Simulation summary

Experiment gives RhHf (Pm-3m) a formation enthalpy of -191.6 kJ/mol (experimental value quoted from Topor and Kleppa).
Task: estimate the PET-MAD-S 1.6 (machine-learned potential) result for RhHf (No. 123).
Answer: formation enthalpy -0.88 eV per atom

Q: What does PBEsol+DMFT give for SrMoO3 (Imma) (-0.8% biaxial strain in the (001) plane)?
A: The largest long-lived d-shell local moment in the paramagnetic state is 0.485 Bohr magnetons, the largest instantaneous d-electron local moment is 1.763 Bohr magnetons and the mass enhancement m*/m is 1.511.

Q: What does r2SCAN+D3(BJ) give for SnHf2S4Se2 (No. 156)?
A: The absorption edge at α = 10 μm⁻¹ is 2.153 eV, the 589 nm reflectivity is 33.58 %, the optical constant n at 589 nm is 3.712, the optical constant n at 193 nm is 2.569 and the Im(ñ) at 193 nm is 1.856.

Task: estimate the PET-OMat-S (machine-learned potential) result for AlHf3P (No. 63).
Answer: minimum optical phonon frequency ω_min at the Γ point (imaginary modes negative) 64.87 cm⁻¹

Q: What does LAK give for LaMgGa4 (P6/mmm)?
A: The calculated E_g is 0.00 eV.

Task: estimate the r2SCAN+D3(BJ)-ATM result for C4O2Se4 (P21/c) (at 1.5 GPa).
Answer: volume per atom 17.4 A^3/atom

Q: What does r2SCAN+D3(BJ) give for C6F6 (P21/c)?
A: The average distance from the F site to its first coordination shell is 1.329 Å.

Q: What does vdW-DF-cx give for Co3Ta (No. 139) (on the lattice of TaIr3)?
A: The net magnetic moment μ is 0.57 Bohr magnetons per atom.

Task: estimate the r²SCAN result for Nb2TaSiGe5 (C2) (-2.4% biaxial strain in the (001) plane).
Answer: volume per atom 15.2 A^3/atom

Q: What does HSE06+D3(BJ) give for BiInSb2S3Te3 (No. 6)?
A: The calculated E_g is 0.57 eV.

Task: estimate the OFR2 result for CdIn6Ca2 (No. 164) (on the lattice of Sr2In6Cd).
Answer: calculated E_g 0.00 eV

Task: estimate the r²SCAN result for InAl2P3 (C2/m).
Answer: minimum distance from In to its nearest neighbors 2.558 Å and maximum distance from In to its first-shell neighbors 2.671 Å

Q: What does r²SCAN give for LaSbS (No. 59) (on the lattice of LaAsS) (remark: doubtful)?
A: The optical constant n at 589 nm is 2.351 and the Im(ñ) at 589 nm is 1.806.

Task: estimate the SCAN+rVV10 result for Cu2Ba2PAs (No. 187) (-1.5% biaxial strain in the (10-10) plane).
Answer: electronic density of states near the Fermi level (within about 0.2 eV) 0.089 states/eV per atom

When NiCo (Fm-3m) is measured, the saturation moment per atom is 1.2 μB (extrapolated to 0 K and infinite field, magnetic induction).
Q: What does r²SCAN give for NiCo (Pm-3m)?
A: The net magnetic moment μ is 1.32 Bohr magnetons per atom.

Task: estimate the GGA-PBEsol result for Ca2AuO2Cl (R-3m) (remark: without LO-TO splitting).
Answer: ω_max(Γ) 605 cm⁻¹